First-principles data

Th4AgHg (I422), (211) surface by r2SCAN+rVV10 -> specific surface energy 1.32 J/m2
Li5IrPd4In6 (F-43m), (331) surface by r2SCAN -> molecular CH4 adsorption energy (DFT, r2SCAN) -0.22 eV
K5Bi4SbSe2S8 (R-3m) by r2SCAN+rVV10 -> G 26 GPa, Young's modulus of elasticity 65 GPa
ilmenite-type MnGeO3 (R-3) by r2SCAN+U+rVV10 -> density 5.61 g/cm³; vs experiment: MnGeO3 (orthopyroxene (enstatite type), Pbca): density 4.777 g/cm³ (X-ray lattice constants)
Gd2Mg3Si3O12 (I41/acd) by r2SCAN -> average volume per atom 10.8 A^3/atom
C15 SrIr2 by r2SCAN -> average volume per atom 19.0 A^3/atom
LaCo2Al9 (I41/amd) by r2SCAN -> average volume per atom 15.9 A^3/atom
dolomite calcium magnesium dicarbonate by r2SCAN+U -> net spin moment 0.00 Bohr magnetons per atom
Mg63Zn8GeN48 (P3) by HSE06 -> bandgap calculated with spin–orbit coupling (SOC) 0.74 eV
Al2Si2O7 (Aea2) by r2SCAN -> calculated VBM–CBM gap 5.08 eV
intermetallic Zr2MoAl3 (R-3m) by r2SCAN -> G 86 GPa, Young's modulus of elasticity 213 GPa
magnesium aluminum selenide (MgAl2Se4) (R-3m) by r2SCAN+rVV10 -> E_f -1.13 eV atom⁻¹
LaYI3Br3 (R3) by PBEsol, at the ground state's structure -> estimated depth of the Ce³⁺ 5d level below the conduction band edge 0.91 eV
Ga2S3 (I-4) by r2SCAN -> r2SCAN high-frequency relative permittivity 5.26; vs experiment: Ga2S3 (γ, F-43m): electronic permittivity 5.8 (298 K, infrared reflectivity)
silver copper vanadium telluride (AgCu2VTe4) (P-42m) by HSE06 -> calculated Eg (direct) 1.28 eV, bandgap calculated with spin–orbit coupling (SOC) 0.99 eV
RuW2O6 (P42/mnm) by r2SCAN -> E_f -1.86 eV atom⁻¹
Cu2ZnSiSe2S2 (P-4c2) by r2SCANh -> calculated VBM–CBM gap 1.87 eV
Hf3TeSe5 (P31m), elements: metals by r2SCAN+rVV10 -> minimum swap energy ΔE_swap over pairs of unlike atoms 7.35 eV
MgCdSb4SiBr8 (Cm) by HSE06 -> calculated Eg (direct) 1.34 eV
MgHf3C2N2 (R-3m), Cu as a dilute alloying solute by r2SCAN -> dilute heat of solution of Cu 2.53 eV, enthalpy of solution of Cu at saturation 2.75 eV, change in crystal volume on incorporating a single copper impurity 6.1 Å³, heat of solution at saturation minus that from the element 0.22 eV
yttrium platinum telluride (Y6PtTe5) (P-3m1) by r2SCAN+D4 -> net spin moment 0.00 Bohr magnetons per atom
KSr15MgAl7Nb8O46(O2) (Cm) by r2SCAN -> density 5.32 g/cm³, energy relative to the most stable decomposition products 38 meV atom⁻¹, E_coh 6.21 eV atom⁻¹
(213) NaCu2AsS4 surface (I-42m) by r2SCAN+rVV10 (remark: may be polar) -> specific surface energy 0.48 J/m2
CrGeTe3 (R-3) by r2SCAN+rVV10 -> average volume per atom 28.3 A^3/atom; vs experiment: volume 27.36 Å³/atom (270 K, diffraction)